Calculated properties

Calculations on HfZrO4 in P-4m2, no. 115 (+2.4% isotropic strain within the (001) plane) with PET-OMAD-S (machine-learned potential) yield a cell volume per atom of 11.4 Å³/atom.
With PBE, we obtain for CuAlCr4S8 in F-43m (-1.5% biaxial strain in the (001) plane) a cell volume per atom of 17.4 Å³/atom.
Calculations on MgZnO2 in P3m1, no. 156 (-2% isotropic strain within the (0001) plane) with LDA yield a cell volume per atom of 11.3 Å³/atom.
With PBEsol, we obtain for ZrNbN2 in P4/mmm, no. 123 a cell volume per atom of 11.1 Å³/atom.
Measurements on YAlO3 (P63/mmc) find a volume of 12.34 Å³/atom (diffraction). Calculations on YAlO3 in R-3c with PBE yield a cell volume per atom of 10.4 Å³/atom.
Calculations on SiGe in Amm2 with PBE yield a cell volume per atom of 22.0 Å³/atom.
Calculations on NaAsF4 in Cmcm, no. 63 with PBEsol yield a cell volume per atom of 19.3 Å³/atom.
With r²SCAN, we obtain for Ba2YCu3O8 in P4/mmm, no. 123 a cell volume per atom of 12.3 Å³/atom.
Calculations on Cu2Al2Se3Te in C2, no. 5 (uniaxial strain ∥ [100]: -0.8%) with PET-OMAD-S (machine-learned potential) yield a cell volume per atom of 22.6 Å³/atom.
Calculations on PdNiGeSi in Pm, no. 6 with SevenNet-0 (machine-learned potential) (remark: doubtful: it relaxed to a cell whose proportions differ from the given one's by over 8%) yield a cell volume per atom of 14.3 Å³/atom.
Calculations on Ge2SbInTe5 in P3m1, no. 156 with rVV10 yield a cell volume per atom of 31.3 Å³/atom.
With PBEsol, we obtain for PtNiGe2 in P21/m, no. 11 (+1.5% isotropic strain within the (001) plane) a cell volume per atom of 14.9 Å³/atom.
With PET-OMAD-S (machine-learned potential), we obtain for LiZnSb in P4/nmm, no. 129 a cell volume per atom of 20.2 Å³/atom.
With CHGNet 0.3.0 (machine-learned potential), we obtain for BaSiO2S in P4/mmm, no. 123 (pressure: 10 GPa) a cell volume per atom of 13.7 Å³/atom.
With PBEsol, we obtain for PtSeTe in P3m1 a cell volume per atom of 21.8 Å³/atom.
With PBE, we obtain for In2Sc3Al3N8 in Cm, no. 8 a cell volume per atom of 13.4 Å³/atom.